Computed values

Calculations on Sr4AuSn [C2/c] with r2SCAN yield a mean net atomic charge of Sr from Bader analysis of 1.18 e, a mean net atomic charge of Au from Bader analysis of -2.15 e and a mean net atomic charge of Sn from Bader analysis of -2.58 e.
Calculations on triclinic ZnInGaTe2Se2 [No. 1] with r2SCAN+rVV10 yield a mean atomic volume of 28.7 A^3/atom.
Calculations on rhombohedral Li2CaMg2Si2 [No. 166] with r2SCAN yield a nearest-neighbour bond length d(Li–Si) of 2.58 Å, a nearest-neighbour bond length d(Mg–Si) of 2.77 Å and a nearest-neighbour bond length d(Ca–Mg) of 3.20 Å.
Calculations on monoclinic CaC2-III with r2SCAN yield a modulus of elasticity in shear of 15.3 GPa, a Young modulus of 42.3 GPa, a Poisson ratio of 0.38, a crystallographic density D_x of 2.20 g/cm3, a bulk modulus −V(∂P/∂V) of 58.8 GPa and an elastic anisotropy index Aᵁ of 24. Experiment gives it a density of 2.17 g/cm³ (III, X-ray density). Experiment gives CaC2 (CaC2-I, tetragonal, I4/mmm) a bulk modulus of 62 GPa (powder, in situ high-pressure XRD).
With r2SCAN+rVV10 shifted to the HSE06 gap, we obtain for monoclinic C11H18F3NO3 [No. 11] a b-axis refractive index at 589 nm of 1.51, a refractive index at 589 nm for light polarized at 35° to a of 1.52 and a refractive index at 589 nm at 25° to the c axis of 1.59.
With r2SCAN+rVV10 shifted to the HSE06 gap, we obtain for Tl2Ag2SnTe4 [Fmm2] a refractive index n along [100] at λ = 589 nm of 3.83, a b-axis refractive index at 589 nm of 3.70 and a refractive index along the c axis at 589 nm of 4.83.
Calculations on triclinic C12H13N3O4S [No. 2] with r2SCAN+rVV10 yield a n(N 2p) per atom summed over filled states of 2.8, a band center ε_2p − E_VBM of occupied N states of -6.54 eV, a n(S 3p) per atom summed over filled states of 4.4 and a band center ε_3p − E_VBM of occupied S states of -1.22 eV.
Calculations on rhombohedral CaPt5As [No. 148] with r2SCAN yield a nearest-neighbour bond length d(Pt–As) of 2.37 Å, a first-neighbor distance r(Pt–Pt) of 2.73 Å and a nearest-neighbour bond length d(Ca–Pt) of 3.06 Å.
Calculations on L12 MnZn3 [Pm-3m] with r2SCAN yield a relative change in magnetic moment per unit volumetric strain, (dM/M)/(dV/V) of 0.80 and a bulk modulus −V(∂P/∂V) of 94.8 GPa.
With r2SCAN+rVV10, we obtain for cubic Eu3AsBr3 [No. 221] a μ_0M_s of 1.09 T and a spin polarization P at the Fermi energy of 100 %.
Calculations on rhombohedral Hf2CTe [No. 160] with r2SCAN yield a width of the hyperbolic region of 0.00 eV and a mean imaginary part of the interband dielectric function from 800 to 2500 nm of 24.
With r2SCAN, we obtain for tetragonal MgCoSi [No. 129] a n(Co 3d) per atom summed over filled states of 8.1, a mean energy of the filled cobalt 3d states measured from the Fermi level of -2.25 eV, a n(Si 3p) per atom summed over filled states of 3.6 and a mean energy of the filled silicon 3p states measured from the Fermi level of -3.75 eV.